How well do first-principles methods describe K2UMoO6(IO3)2 (P21/c)?

Volume: calculated: r2SCAN 17.44 Å³/atom | experiment: 17.19 Å³/atom (193 K, diffraction)